1. LuO3 in Cmcm: r2SCAN cell volume per atom 11.2 Å^3/atom
2. rhombohedral CsRb2BiF6 in R3, No. 146: r2SCAN cell volume per atom 22.9 Å^3/atom
3. orthorhombic CsBrF2 in Pnnm, No. 58: PET-MAD-S 1.6 (machine-learned potential) cell volume per atom 27.9 Å^3/atom
4. orthorhombic Fe4BiAs in Imma, No. 74: PBEsol cell volume per atom 15.0 Å^3/atom
5. wurtzite MgTe, +1.5% (0001) biaxial strain: PBEsol cell volume per atom 33.9 Å^3/atom; vs experiment: unstrained MgTe (P63mc): volume = 32.42 Å³/atom (diffraction)
6. orthorhombic Ti3InC in Cmmm, No. 65: r2SCAN+D3(BJ) cell volume per atom 15.5 Å^3/atom
7. hexagonal HfNbCS in P-6m2, No. 187: r2SCAN+SOC cell volume per atom 14.3 Å^3/atom
8. tetragonal ZrGaZn2 in I4/mmm, No. 139: PBEsol cell volume per atom 16.5 Å^3/atom
9. Pb3SnTe4 in P4/mmm: r2SCAN cell volume per atom 34.3 Å^3/atom
10. monoclinic SbSI in C2/m, No. 12: vdW-DF3-opt2 cell volume per atom 30.1 Å^3/atom; vs experiment: SbSI (Pnma): volume = 29.49 Å³/atom (diffraction)
11. Ag4InSn in Amm2: r2SCAN cell volume per atom 19.3 Å^3/atom
12. orthorhombic TaCu in Pnma, No. 62: PET-OMat-S (machine-learned potential) cell volume per atom 15.1 Å^3/atom